DFT results

* Cd₂Be₂S₃Te (P3m1), (112̄0) facet, 3.9 Å film: GGA-PBEsol VBM depth below vacuum 5.93 eV
* InGa₂AsSb₂ (P3m1), (112̄0) facet, 6.5 Å film: GGA-PBEsol CBM depth below vacuum 4.64 eV
* CsSbO₂ (C2/c), (001) facet, 4.7 Å film: GGA-PBEsol E_surf 0.26 J/m²
* hafnium zirconium nitride HfZrN₂ (P4/mmm), F substitutional on N (FN) (next to 2 Hf and 4 Zr), under +1% of biaxial strain in the (001) plane, 1 in 16: r²SCAN (remark: doubtful: it includes the strain energy of another functional's geometry) substitutional energy 0.59 eV
* palladium tin germanide Pd₂SnGe (Pmn2₁), (100) facet, 3.6 Å film: LDA vacuum work function 4.68 eV
* InGaNAs (P3m1): PET-OMat-S (machine-learned potential) E_f 0.18 eV atom⁻¹
* 1T-hafnium(IV) selenide (P3̄m1), neutral vacancy on the Se sublattice (VSe), under +0.8% of biaxial strain in the (0001) plane, 27-atom cell: HSE calculated largest eigenvalue gap in the neighborhood of the Fermi level 0.949 eV, calculated occupied-unoccupied gap 0.436 eV, total magnetic moment per cell 2 Bohr magnetons, largest on-site spin moment 0.216 Bohr magnetons [lab value: undoped HfSe2 (1T octahedral layered, P-3m1): band gap = 1.13 eV]
* CaMoO4 (I41/a), (001) surface, 5.5 Å film: LDA average nearest-neighbor distance ⟨d_NN⟩ 1.846 angstrom, film thickness t from the outermost nuclear positions 4.527 angstrom, minimum atomic pair distance r_min 1.739 angstrom
* WZ aluminium arsenide, (112̄0) facet, 12.0 Å film: PET-OMat-S+D3(BJ) (machine-learned potential) E_surf 0.89 J/m²
* MoSSe (P6̄m2), Bi substitutional on Mo (BiMo) (next to 6 S), 1 in 8: rev-vdW-DF2 substitutional energy 5.32 eV
* intermetallic Na₆TlBi (R3̄m): GGA-PBEsol average DOS within approximately ±0.4 eV of the Fermi level 0.383 states/eV per atom
* BCT-zinc monoxide, neutral interstitial Li atom (Liᵢ), under +3% of biaxial strain in the (001) plane, 32-atom cell, O-rich: GGA-PBEsol formation enthalpy -0.75 eV
* V2B3 (Cmcm), (001) surface, 8.9 Å film: GGA-PBE vacuum work function 4.70 eV
* zirconium molybdenum sulfide ZrMoS₄ (Pmmn): LDA average DOS within approximately ±0.4 eV of the Fermi level 0.569 states/eV per atom
* copper indium aluminum oxide Cu₂InAlO₄ (P3̄m1), (112̄0) facet, 7.8 Å film: GGA-PBE E_surf 0.67 J/m²
* yttrium indium nitride YInN₂ (P4/mmm), (110) facet, 4.8 Å film: r²SCAN E_surf 0.95 J/m²